Simulation summary

At the PBE level, Cl replacing S (site 3 of 4) in a sheet of Mo$_3$S$_4$Se$_2$ (1 in 12) shows an a of 3.232 Å, a b of 16.81 Å, a height difference Δz between the highest and lowest atoms of 3.317 Å, a ⟨d⟩ from the doped site to its 3 NNs of 2.587 Å and a per-atom area change ΔA/A$_0$ of 0.405 %. Measurements on bulk InS (orthorhombic, Pnnm) find a band gap of 1.9 eV. At the HSE06 level, orthorhombic InS (001) (7.9 Å film) shows a calculated band-gap energy of 2.03 eV. According to PBEsol, ordered Sr$_{0.5}$Ca$_{0.5}$O (11$\bar{2}$0) (P$\bar{6}$m2) (8.5 Å film) has a γ$_{surf}$ of 1.17 J/m^2. At the PBE level, a nanosheet of Zr$_2$N$_2$ClBr shows an a of 3.647 Å and a height difference Δz between the highest and lowest atoms of 6.410 Å. At the PBEsol level, the (010) surface of HfTaNbC3 (Imm2) (9.0 Å film) shows a γ$_{surf}$ of 1.75 J/m^2. At the r²SCAN level, ThNi (100) (Pnma) (13.9 Å film) shows a nearest-neighbor distance averaged over all atoms of 2.742 Å, a vertical distance between the film's topmost and bottommost nuclei of 12.84 Å and a minimum distance between any two atoms of 2.658 Å. At the r²SCAN level, a (111) slab of Al (about 12 Å thick, with Sb for the outermost Al) shows a workfunction of 4.09 eV. At the PBE level, a (100) slab of NiSb$_2$ (about 10 Å thick) shows an a of 3.896 Å, a b of 6.369 Å, a nearest-neighbor distance averaged over all atoms of 2.502 Å and a height difference Δz between the highest and lowest atoms of 9.972 Å. According to RPBE, L12 MnNi$_3$ (111) (Pm$\bar{3}$m) (6.2 Å film) has a DOS within ~0.2 eV of E$_F$ of 1.182 states/eV per atom, a spin polarization near the Fermi level of -44.23 % and a maximum local spin moment of 3.596 Bohr magnetons. At the LDA level, tetragonal SrHfO$_3$ (I4/mcm) shows a m$_e$* of 0.61 mₑ. At the rev-vdW-DF2 level, a sheet of SnBiSbTe4 (R3m) (1 layer) shows a cleaving energy of 0.34 J/m^2. According to PBEsol, YNbO$_4$ (001) (P2$_1$) (5.3 Å film) has an IP of 3.62 eV. According to PBE, CoAuSi$_2$ (Pmc2$_1$) has a ΔH$_f$ of -0.22 eV per atom. According to mBJ, a neutral O vacancy (next to 1 Ga and 3 In) in In$_2$GaAlO$_6$ (P$\bar{6}$m2) (30-atom cell) (remark: doubtful) has a calculated max. energy gap near E$_F$ of 1.499 eV. According to PBEsol, the neutral C interstitial in rutile-type IrO$_2$ (24-atom cell, Ir-rich) (remark: doubtful: it includes the strain energy of another functional's geometry) has a defect formation energy of 3.55 eV. In the lab, KTaO3 (Pm-3m) shows a = 3.99 Å (cubic perovskite). According to r²SCAN, cubic perovskite KTaO$_3$ has an a of 3.990 Å. In experiments on SnS2 (P-3m1), the ionisation energy is 6.44 eV (single crystal, 300 K, slight surface contamination, possible band bending, XPS). At the r²SCAN level, a nanosheet of 4H-SnS$_2$ (3 layers) shows an IP of 6.97 eV. At the PBE level, a (110) slab of GaSb (about 9 Å thick, with P for the outermost Sb) shows a nearest-neighbor distance averaged over all atoms of 2.487 Å, a height difference Δz between the highest and lowest atoms of 6.358 Å and a first-neighbor distance from a substitutional site to the film's host atoms of 2.382 Å. According to PBE0, YScInN$_3$ (11$\bar{2}$0) (P3m1) (10.0 Å film) has a calculated band-gap energy of 2.60 eV. According to rSCAN, a sheet of 1T-TiSe2 (P-3m1) (3 layers) (remark: doubtful) has a workfunction of 5.52 eV. At the HSEsol level, KO$_3$Br (11$\bar{2}$0) (R3m) (5.9 Å film) shows a calculated band-gap energy of 6.06 eV. At the PBEsol level, NaLi2S3 (Amm2) (remark: doubtful: the cell and its end members may not have kept one structure) shows a ΔH$_{mix}$ relative to NaS (P$\bar{6}$2m) and LiS (P$\bar{6}$2m) of 34.16 meV/atom. According to r²SCAN, ordered Mg$_3$Sb$_{1.5}$As$_{0.5}$ (Cm) has a volume of 25.0 A^3/atom. At the PBE level, Ag$_5$In$_3$ (P$\bar{3}$m1) (remark: without LO-TO splitting) shows an ω$_{max}$(Γ) of 155 cm-1. At the PBE level, Hg$_2$PBr (R3m) shows a DOS within ~0.2 eV of E$_F$ of 0.126 states/eV per atom. According to PBEsol, Ti substituting for Y in YSc2AlN4 (R3m) (1 in 4) has an a of 3.146 Å, a lattice parameter c of 30.61 Å, a ⟨d⟩ from the doped site to its 6 NNs of 2.180 Å and a change in average atomic volume of -2.679 %. At the PBE+D3(BJ) level, a sheet of In2TeSe (R3m) (1 layer) shows a cleaving energy of 0.31 J/m^2. According to GLLB-SC, a sheet of SnGeSSe (Pmc21) (2 layers) has a m$_e$* of 0.50 mₑ. According to vdW-DF-cx, a (110) film of RuRhAl2 (about 10 Å thick, with Ti for the outermost Al) has a workfunction of 4.50 eV. At the PET-MAD-S 1.6 (machine-learned potential) level, AlGa4P4Sb (Cm) shows a B$_0$ of 71 GPa. Measurements on MgZnO2 (alloy, P63mc) find a band gap of 4.5 eV (film). According to PBE, MgZnO2 (Pmn21) has a calculated max. energy gap near E$_F$ of 1.907 eV and a calculated energy of the lowest unoccupied state relative to the highest occupied state of 1.907 eV. In the lab, Lu2O3 (Ia-3) shows a formation enthalpy of -1880 kJ/mol, or -3.897 eV/atom. At the vdW-DF-C09 level, hexagonal Lu$_2$O$_3$ shows a ΔH$_f$ of -3.79 eV per atom.